DFT results

Within HSE06+BSE, HfZr3O8 (hafnium zirconium oxide) (space group P422) is found to have a spectral reflectance at 589 nm of 14.61 % and a 589 nm refractive index of 2.237. Within SevenNet-l3i5 (machine-learned potential), VPdAu6 (space group C2/m) is found to have a bulk modulus K of 140 GPa. V2O5 (vanadium oxide) (space group Pmma) (using the Ta2O5 cell parameters) was studied in r2SCAN, where its nearest-neighbor distance averaged over all atoms equals 1.819 Å and its average first-shell bond length around the V site equals 1.959 Å. SrCaNi4F12 (strontium calcium nickel fluoride) (space group C2/m) was studied in HLE16, where its maximum site-projected spin moment equals 1.637 μ_B. MnGe2 (space group P4/mmm) (no spin) was studied in LDA, where its DOS within ~0.4 eV of EF equals 0.786 states/eV per atom and its energy difference ΔE with respect to the ferromagnetically initialised state equals 3.57 meV per Mn atom. Within MS0, CaV2O6 (calcium vanadium oxide) (space group C2/m) (uniaxially strained by -0.5% along [010]) (remark: doubtful) is found to have an electron effective mass m* of 6.79 mₑ. Sr4SeTe3 (space group Cmmm) was studied in PBEsol, where its mean atomic volume equals 34 Å3/atom. L12 U3Si was studied in PBEsol, where its DOS within ~0.2 eV of EF equals 2.010 states/eV per atom, its mean Fermi speed equals 1.770 10⁵ m/s and its energy relative to the Fmmm phase equals 31.24 meV/atom. Within r2SCAN, Ta7Ni (space group I4/mmm) (at 3 GPa) is found to have a ΔV/V of -1.411 %. cubic perovskite ZnCsF3 was studied in PBEsol, where its arithmetic mean of the Voigt and Reuss shear moduli equals 35.65 GPa, its aggregate Young's modulus Y (VRH) equals 92.58 GPa, its largest normal-mode wavenumber at the simulation cell's Brillouin-zone center equals 386.9 1/cm, its νH equals 0.298, its vL (polycrystal) equals 4.660 km/s and its transverse elastic wave velocity in the polycrystal equals 2.498 km/s. Measurements on C9H5N (P-1) find a volume of 11.28 Å³/atom (120 K, diffraction). Within rVV10, C9H5N (space group P-1) is found to have a mean atomic volume of 11 Å3/atom. HfMo6P4 (hafnium molybdenum phosphide) (space group P-6m2) (pressurized to 3 GPa) was studied in r²SCAN+SOC, where its DOS within ~0.4 eV of EF equals 0.616 states/eV per atom.